Simulation summary

1. MgAg7 in P-6m2, #187: DFT-PBEsol calculated energy gap 0.00 eV
2. SnGe4Si in C2, #5, +1.8% shear strain between [100] and [010]: DFT (LDA) calculated energy gap 0.20 eV
3. Mg2SiO4 in I4/mmm, at 10 GPa: PBE+D3(BJ) calculated energy gap 4.13 eV; vs measured: Mg2SiO4 (forsterite, Pnma) at ambient pressure: band gap 8.8 eV
4. CdNiY2Mg in Cmmm, #65, on the lattice of MgY2NiCu: DFT (LDA) calculated energy gap 0.00 eV
5. CoCrAs2 in Pmc2_1, #26: DFT-PBE calculated energy gap 0.00 eV
6. AlNa3CSe in Ima2, #46, -1% biaxial strain in the (001) plane: WC calculated energy gap 0.53 eV
7. CdLi in P4/mmm, #123, on the lattice of LiZn: revPBE calculated energy gap 0.00 eV
8. SnGeO2 in P4/nmm: WC calculated energy gap 0.80 eV
9. Ge4SSe2Te in Pm, #6, +2% uniaxial strain along [100]: GW (G0W0 from PBE) calculated energy gap 0.97 eV
10. W2GeSi3 in Amm2, #38, +2% uniaxial strain along [100], other dimensions held: DFT-PBE calculated energy gap 0.00 eV
11. alpha-LiBO2, -0.5% biaxial strain in the (001) plane: HSE06@PBE calculated energy gap 7.47 eV; vs measured: unstrained LiBO2 (P21/c): optical gap 7.56 eV (vacuum-UV transmission cutoff)
12. MgZnGe2O6 in R3, +4.5% biaxial strain in the (0001) plane, other dimensions held: HSE06@PBE calculated energy gap 3.81 eV
13. marcasite FeTe2 in Pnnm, #58, -1% uniaxial strain along [010]: SCAN calculated energy gap 0.45 eV; vs measured: unstrained FeTe2 (Pnnm): band gap 0.35 eV (electrical transport)
14. WNI, two-dimensional structure: DFT-PBEsol calculated energy gap 0.00 eV
15. HfLaNO2 in Pmma, #51, at 12 GPa: PBE0@PBE calculated energy gap 3.20 eV; vs measured: HfLaNO2 (Pnma) at ambient pressure: band gap 3.35 eV
16. tetragonal BaO2: GW (G0W0 from PBE) calculated energy gap 3.98 eV
17. YMg2 in P6_3/mmc, #194: DFT (LDA) calculated energy gap 0.00 eV
18. Nb2TaP3 in I4/mmm, #139: DFT-PBE calculated energy gap 0.00 eV
19. Zn3SeTe2 in P3m1, #156: PBE+D3(BJ) calculated energy gap 0.59 eV
20. SnSiO4 in Cc, #9: B3LYP calculated energy gap 5.08 eV
21. NbTaO5 in Cm, #8: DFT-PBEsol calculated energy gap 2.79 eV
22. Ga2AlB3N6 in R3: r²SCAN+rVV10 calculated energy gap 2.67 eV
23. ilmenite-type LiTaO3 in R-3: HSE06@PBE calculated energy gap 6.26 eV; vs measured: LiTaO3 (near-stoichiometric ferroelectric LiTaO3, R3c): optical gap 4.7 eV (UV-visible-NIR absorption)
24. Si2As3PO14 in P1, #1, +2% biaxial strain in the (001) plane: RPBE calculated energy gap 2.44 eV
25. CdIn2Se4 in Ama2: PBE0@PBE calculated energy gap 1.97 eV; vs measured: CdIn2Se4 (phase not stated): band gap 1.55 eV (298 K)
26. Ga3In4BN8 in Pm, #6: RPBE calculated energy gap 0.36 eV
27. SrBaSb4O12 in P2/m, #10, +1.5% uniaxial strain along [100]: HSE06@PBE calculated energy gap 4.56 eV
28. HfMoN2 in P3m1, on the lattice of TiMoN2: DFT-PBE calculated energy gap 0.00 eV
29. ZnCd5S6 in P3m1, #156, +1% biaxial strain in the (0001) plane: hybrid DFT (HSE06) calculated energy gap 2.37 eV
30. TiZrVN3 in P3m1, #156: RPBE calculated energy gap 0.00 eV
31. WVS2Se2 in P3m1, +3% biaxial strain in the (0001) plane, other dimensions held: PBE+D3(BJ) calculated energy gap 0.00 eV
32. Ta3CN2 in Amm2, +2.4% uniaxial strain along [100]: MS2 calculated energy gap 0.00 eV